Q: What does PET-OMat-S (machine-learned potential) give for zinc-blende FeN (+1.6% uniaxial strain along [110])?
A: The average volume per atom is 9.5 A^3/atom.
As measured, unstrained FeN (F-43m) has a volume of 9.99 Å³/atom (diffraction).

Task: estimate the r2SCAN result for TiSi (Cmmm) (-1.5% biaxial strain in the (001) plane).
Answer: frequency of the lowest Γ-point optical mode (negative values denote imaginary frequencies) 152.1 cm^-1

Task: estimate the PBE result for Ni4AgCuSn2 (R-3m).
Answer: a-axis length 4.301 Å, c 21.22 Å, crystallographic density Dx 9.431 g cm⁻³, average nearest-neighbour interatomic distance 2.573 Å, minimum first-shell distance around Sn 2.576 Å and longest Sn–X distance (X = first-shell neighbor) 3.051 Å

Task: estimate the HSE06@PBE result for ZnY2Se4 (I-42m).
Answer: computed smallest valence-to-conduction band gap at the same k-point 2.751 eV

Task: estimate the MACE-MPA-0+D3(BJ) (machine-learned potential) result for Li2TaNbO6 (P4/mmm).
Answer: frequency of the lowest Γ-point optical mode (negative values denote imaginary frequencies) -248.8 cm^-1

Q: What does WC give for NiSc (Pm-3m) (-1.5% biaxial strain in the (001) plane) (remark: doubtful: the k-mesh, or the interpolation on it, may be too coarse)?
A: The density of states within about 0.2 eV of the Fermi energy is 0.652 states/eV per atom.

Task: estimate the PET-OMat-S (machine-learned potential) result for Ca4ZnO5 (I4/mmm) (+1.6% uniaxial strain along [001]).
Answer: average volume per atom 13.6 A^3/atom

Task: estimate the LAK result for WN (P-6m2) (on the lattice of TaN).
Answer: density of states within about 0.2 eV of the Fermi energy 0.547 states/eV per atom and ⟨vF⟩ 6.585 10⁵ m/s

Q: What does PBE give for BiVTe4 (P2/m) (-3.6% biaxial strain in the (001) plane)?
A: The computed bandgap energy is 0.00 eV.

Task: estimate the r2SCAN result for AuCuSnBi (P3m1).
Answer: formation energy per atom 0.00 eV atom⁻¹

Task: estimate the MACE-MPA-0 (machine-learned potential) result for LiTi2Se4 (Fd-3m).
Answer: average volume per atom 22.1 A^3/atom

Q: What does PBE give for Hf3NbO8 (P4/mmm)?
A: The VRH shear modulus G is 104.6 GPa, the aggregate Young's modulus Y (VRH) is 275.4 GPa, the c11 is 385.2 GPa, the c12 is 252.9 GPa, the c13 is 114.6 GPa and the c33 is 510.4 GPa.

Task: estimate the r2SCAN result for Zr2CN (P4/mmm) (-2.4% biaxial strain in the (001) plane).
Answer: density of states within about 0.2 eV of the Fermi energy 0.233 states/eV per atom and ⟨vF⟩ 8.597 10⁵ m/s

Task: estimate the PBE+D3(BJ) result for PtTe2 (P-3m1).
Answer: c33 79.35 GPa and c44 45.27 GPa

Task: estimate the EAM (force field) result for FeCo6Pt7 (P4/mmm) (-1.5% biaxial strain in the (001) plane).
Answer: average volume per atom 12.8 A^3/atom

Task: estimate the PET-OMAD-S+D3(BJ) (machine-learned potential) result for Zn3SeTe2 (P3m1).
Answer: bulk modulus B 58 GPa

Task: estimate the PET-MAD-S 1.6 (machine-learned potential) result for La3Sc3In2C2 (P-4m2).
Answer: frequency of the lowest Γ-point optical mode (negative values denote imaginary frequencies) -145.2 cm^-1

Q: What does PBEsol give for Al2NAs (Pm) (on the lattice of Ga2NAs)?
A: The average nearest-neighbour interatomic distance is 2.059 Å and the mean radius of the first coordination shell around the aluminum site is 2.051 Å.

Q: What does r2SCAN give for HgBiO2 (C2/m)?
A: The average electron effective mass is 0.29 m_e.

Q: What does PBEsol give for La3Ti2N3O4 (I-4m2) (-1.5% uniaxial strain along [001])?
A: The directionally averaged hole effective mass (harmonic mean) is 0.530 m_e, the elastic strain energy is 2.117 meV per atom and the σ (uniaxial, tension positive) is -3.383 GPa.

Q: What does PBEsol give for NaCuS (P4/nmm) (+3% biaxial strain in the (001) plane)?
A: The computed smallest valence-to-conduction band gap at the same k-point is 0.284 eV.

Task: estimate the LDA result for Mo4IrPt3 (Pmm2) (-0.75% biaxial strain in the (001) plane) (remark: doubtful).
Answer: elastic strain energy 3.516 meV per atom

Q: What does LDA give for WMo3Te8 (Pmm2)?
A: The computed bandgap energy is 0.76 eV.

Task: estimate the HSE06@PBE result for Be2C (Fm-3m).
Answer: computed smallest valence-to-conduction band gap at the same k-point 5.084 eV

Task: estimate the PBEsol result for GaAl3O6 (Cm) (-0.8% uniaxial strain along [001]).
Answer: computed bandgap energy 3.85 eV
Experiment gives GaAl3O6 (alloy, R-3c) a band gap of 7.88 eV (film, XPS energy-loss onset).

Task: estimate the PBE result for LaN3O6 (R3m) (-3.6% biaxial strain in the (0001) plane).
Answer: computed smallest valence-to-conduction band gap at the same k-point 2.320 eV

Task: estimate the PBE result for vacancy-ordered double perovskite Cs2PbCl6 (at 3 GPa).
Answer: frequency of the lowest Γ-point optical mode (negative values denote imaginary frequencies) 55.68 cm^-1 and refractive index difference ne − no 0.000

Task: estimate the r2SCAN result for Mo3NbS4Se4 (P3m1) (remark: doubtful: it includes the strain energy of another functional's geometry).
Answer: formation energy per atom -0.90 eV atom⁻¹

Q: What does PBEsol give for KLaTi2O6 (Amm2) (+3% uniaxial strain along [100], other dimensions held) (remark: doubtful)?
A: The directionally averaged hole effective mass (harmonic mean) is 1.173 m_e.

Q: What does PBE give for LiCuInS3 (Imm2) (at 4.5 GPa)?
A: The density of states within about 0.2 eV of the Fermi energy is 0.373 states/eV per atom.

Q: What does LDA give for Sc2InN3 (P-3m1)?
A: The computed bandgap energy is 0.93 eV.

Task: estimate the LDA result for MgScTe2I (I-4m2).
Answer: directionally averaged hole effective mass (harmonic mean) 0.900 m_e